{"compound": "Cu2HgSnS4", "space_group": "I-42m", "method": "HSE06", "computed maximum bandgap in the neighbourhood of the Fermi energy [eV]": 0.731, "computed HOMO-LUMO energy gap ΔE_HL [eV]": 0.731, "experiment": "optical gap = 0.9 eV (at an unstated temperature)"}
{"compound": "V2IrCoSi2", "space_group": "Pm", "method": "r²SCAN", "computed maximum bandgap in the neighbourhood of the Fermi energy [eV]": 0.487, "computed HOMO-LUMO energy gap ΔE_HL [eV]": 0.487}